Calculations on a (310)-oriented surface of InLa5Se4 (space group No. 87) with DFT-r2SCAN yield a non-dissociative H2 adsorption energy with the r2SCAN functional of -0.18 eV.
With DFT-r2SCAN, we obtain for Zr3Eu5S12 (space group No. 189) (remark: the magnetic order is undecided) a magnetic moment of 1.65 μB/atom.
Calculations on Y2In (space group P63/mmc) with DFT-r2SCAN yield an energy relative to competing phases of -3 meV per atom and a DOS(E_F) of 0.60 per eV per atom.
Calculations on MgGd2BaO5 (space group No. 71) with DFT-r2SCAN yield a modulus of elasticity in shear of 75 GPa and a Young's modulus of elasticity of 188 GPa.
With DFT-r2SCAN, we obtain for a Pd interstitial defect (Pd(i)) in ferroelectric orthorhombic hafnium dioxide a relaxation volume of one Pd interstitial of 16.1 Å3 and a change in the cell's net magnetic moment due to a single palladium interstitial of 0.00 μ_B.
With DFT-r2SCAN, we obtain for Sn2Rh2Ti (space group No. 59) a ΔE_f of -0.63 eV/atom.
With DFT-r2SCAN, we obtain for Pd8MgSb2 (space group No. 123) a theoretical E_gap of 0.00 eV.
Calculations on InFe7N2 (space group No. 225) with DFT-r2SCAN yield a B_0 of 194 GPa.
Calculations on InGaS3 (space group Cmc21) with DFT-HSE06 yield a theoretical E_gap of 2.77 eV. Experiment gives InGaS3 (P61) a band gap of 2.73 eV (imaging spectroscopic ellipsometry).
Calculations on interstitial N in Cu2BeSnSe4 (space group I-4) with r²SCAN, against HSE06's band edges yield a donor ionization energy of 0.77 eV, an acceptor level above the VBM of 0.77 eV and a distance of the deepest charge transition level from the closer band edge of 0.43 eV.
Calculations on a (11-1)-oriented surface of Hg7MgCs16I8Br24 (space group No. 8) with DFT-r2SCAN yield a surface energy σ of 0.10 J/m2.
Calculations on a (10-11)-oriented surface of Zn2SrP2 (space group No. 164) with r²SCAN+rVV10 yield an electron affinity (semilocal DFT) of 2.62 eV and a VBM depth below vacuum (semi-local functional) of 3.66 eV. When Zn2SrP2 (P-3m1) is measured, the ionisation energy is 5 eV (powder, photoelectron yield spectroscopy).
Calculations on Si24PoSe47 (space group No. 1) with rev-vdW-DF2 yield a magnetic moment of 0.00 μB/atom.
With r²SCAN+rVV10 with independent particles and HSE06's gap, where absorption reaches 1 per μm, we obtain for SnTi4O10 (space group No. 2) (gap: HSE06, wavelength: 589, thickness: 500) (remark: 0.54 eV above the gap) a photon energy at which the absorption coefficient reaches 1 μm⁻¹ of 4.00 eV.
With DFT-r2SCAN, we obtain for NbCuK2S4 (space group No. 70) a magnetic moment of 0.00 μB/atom.
With DFT-r2SCAN, we obtain for the (0001) surface of ZrFe3Ge2 (space group P63/mmc) a work function Φ of 2.63 eV.